Computed values

formula & space group & method & remark & cell volume per atom [Å³/atom] & measured \\
\hline
Pd$_{3}$Ga & Pm$\bar{3}$m, cubic & MACE-MPA-0 (machine-learned potential) & - & 15.3 & - \\
Cd$_{4}$Te$_{3}$S & Pm$\bar{3}$m, cubic & PBEsol & - & 25.1 & - \\
Ba$_{3}$Sr$_{3}$PbSnO$_{2}$ & P$\bar{4}$m2, tetragonal & PBE+D3 & - & 30.3 & - \\
Ba2TiZrO6 & P4/mmm & PBEsol & - & 13.7 & - \\
Li$_{2}$NbBiO$_{6}$ & R$\bar{3}$, rhombohedral & PBEsol & - & 11.2 & - \\
In$_{2}$PAs & Cm, monoclinic & GFN1-xTB (tight binding) & - & 27.2 & - \\
tetragonal CaC$_{2}$ & - & r2SCAN & - & 16.0 & CaC2 (P-1): volume 16.32 Å³/atom (diffraction) \\
SnO$_{2}$ & P4$_{2}$/nmc, tetragonal & PBE & doubtful & 11.8 & SnO2 (P42/mnm): volume 11.92 Å³/atom (diffraction) \\